| compound | symmetry | system | measured | method | remark | result |
|---|---|---|---|---|---|---|
| C1 Mo2 N1 Ti2 | I$\bar{4}$m2, #119 | 6 GPa | - | DFT (PBE) | - | mean atomic volume 12.4 Å3/atom |
| Mg1 Te4 Y2 | P$\bar{6}$m2, #187 | biaxial ε$_{∥}$ = +2%, (0001) plane | - | MACE-MPA-0 (machine-learned potential) | - | mean atomic volume 42.3 Å3/atom |
| Cd1 O8 Sc4 Zn1 | F$\bar{4}$3m, #216 | - | - | SevenNet-l3i5 (machine-learned potential) | - | polycrystalline P-wave velocity 6.923 km s⁻¹; v$_{t}$ (polycrystal) 3.558 km s⁻¹; Debye temperature Θ$_{D}$ from the average sound velocity 506.6 K |
| fergusonite YNbO$_{4}$ | C2/c, #15 | - | volume = 12.36 Å³/atom (diffraction) | MACE-MPA-0 (machine-learned potential) | - | mean atomic volume 12.9 Å3/atom |
| Mo3ReS4Se4 | Pm | +2.4% biaxial strain in the (001) plane | - | DFT (PBE) | - | DOS within ~0.4 eV of E$_{F}$ 0.288 states/eV per atom |
| cubic K$_{3}$Bi | - | - | K3Bi (P63/mmc): volume = 45.17 Å³/atom (diffraction) | PET-OMat-S (machine-learned potential) | - | mean atomic volume 41.7 Å3/atom |
| ZrLi | P4/nmm | - | - | DFT (r2SCAN) | - | DOS within ~0.2 eV of E$_{F}$ 0.604 states/eV per atom; mean carrier speed at the Fermi energy 2.977 10⁵ m/s |
| Co1 Si1 Ti1 | Pnma, #62 | - | - | DFT (PBEsol) | - | formation energy from the elements -0.88 eV/atom |
| C6 Si5 Sn1 | P3m1, #156 | biaxial ε$_{∥}$ = -1.2%, (0001) plane | - | DFT (PBE) | - | direction-averaged hole mass m$_{h}$ (harmonic mean) 0.611 m_0; E$_{strain}$ 5.458 meV/atom; mean biaxial stress (tension positive) -6.383 GPa |
| Hf2 S10 Sn1 Zr2 | R$\bar{3}$m, #166 | - | - | DFT (PBEsol) | - | mass density 5.422 g/cm3; mean NN distance 2.576 angstrom; a 4.582 angstrom; c-axis length 49.45 angstrom; average of the 4 shortest interatomic distances from the S site 2.691 angstrom |
| Li8S3O | Pm-3m | - | - | DFT (PBEsol) | - | mean atomic volume 13.3 Å3/atom |
| 4H-SiC | - | - | - | PET-OMat-S (machine-learned potential) | - | energy per atom referenced to the R3m structure 1.27 meV/atom |
| Ca1 Cu1 Mg1 S3 | P$\bar{6}$, #174 | uniaxially strained by +3% along [0001] | - | MACE-MPA-0 (machine-learned potential) | - | mean atomic volume 21.5 Å3/atom |
| ordered Ge$_{1.5}$Si$_{1.5}$N$_{4}$ | Pm, #6 | uniaxially strained by -1% along [001] | - | PBE0@PBE | - | computed smallest direct gap 5.716 eV |
| TiBiRu2O6 | R3 | - | - | DFT (PBEsol) | - | mass density 7.993 g/cm3; mean NN distance 2.008 angstrom; a 5.132 angstrom; c-axis length 15.16 angstrom; average of the 6 shortest interatomic distances from the Ru site 2.078 angstrom |
| Fe1 Ni1 Si1 V1 | I$\bar{4}$m2, #119 | 4 GPa | - | DFT (PBE) | - | mean atomic volume 11.3 Å3/atom |
| BaTiO3 | Pm-3m | - | band gap = 3.41 eV (thermal gap from high-temperature equilibrium conductivity (above 600 C), conductivity minimum vs PO2) | GW (G0W0 from PBEsol) | - | computed band gap 3.31 eV |
| Ba2HfPbO6 | P4/mmm | - | - | PW91 | - | computed smallest direct gap 0.683 eV |
| Cd3 Mg2 Se4 Te1 | Cm, #8 | - | - | TPSS | - | computed smallest direct gap 1.259 eV |
| Co3Ni5Si3Ge | Pm | - | - | DFT (PBE) | doubtful: it includes the strain energy of another functional's geometry | formation energy from the elements -0.40 eV/atom |
| Eu2AuAsP | Cmc21 | - | - | PBE+U | - | max. atomic spin moment m$_{s}$ 6.700 μB |
| Cu3Se2 | P4mm | - | Cu3Se2 (P-421m): formation enthalpy = -94.6 kJ/mol (powder, 298.15 K, EMF) | DFT (PBEsol) | - | formation energy from the elements -0.11 eV/atom |
| Ba2 Mo1 O6 Ti1 | Fm$\bar{3}$m, #225 | - | - | DFT (PBEsol) | - | mean atomic volume 12.8 Å3/atom |
| ordered Ge$_{0.25}$Si$_{0.75}$O$_{2}$ | C2/m, #12 | biaxial ε$_{∥}$ = -1%, (100) plane | - | DFT (PBE) | - | mean high-frequency relative permittivity 3.632; isotropically averaged refractive index n(λ → ∞) 1.906 |
| ordered Sc$_{0.5}$Ga$_{0.5}$N | P3m1, #156 | 5 GPa | - | DFT (PBE) | - | electron effective mass m* 0.21 m_0 |
| La2Zn17 | R-3m | +1.5% uniaxial strain along [1-100] | - | DFT (PBE) | - | mean transverse normal strain -0.322 % |
| Mo1 S6 Ta1 V2 | R3, #146 | - | - | DFT (PBE) | not the ground state | DOS within ~0.2 eV of E$_{F}$ 0.591 states/eV per atom; spin polarisation near the Fermi level 58.33 %; max. atomic spin moment m$_{s}$ 1.302 μB |
| Al10 Nb1 W1 | P312, #149 | biaxial ε$_{∥}$ = -1.5%, (0001) plane | - | DFT (PBE) | - | strain perpendicular to the (0001) plane 0.705 % |
| Co1 Ir1 Mn1 Si1 | F$\bar{4}$3m, #216 | - | - | DFT (PBE) | - | total magnetic moment per atom 1.25 Bohr magnetons per atom |
| ordered TiSi$_{0.75}$Ge$_{0.25}$ | P2/m, #10 | - | - | PET-OMat-S (machine-learned potential) | - | incompressibility 122 GPa |
| ordered Sc$_{0.6}$In$_{0.4}$N | R$\bar{3}$m, #166 | - | - | PET-OMat-S (machine-learned potential) | - | mean atomic volume 12.1 Å3/atom |
| Au3 Cd1 Pb1 | P3m1, #156 | uniaxially strained by -1.5% along [11$\bar{2}$0] | - | PET-OMAD-S (machine-learned potential) | - | mean atomic volume 21.5 Å3/atom |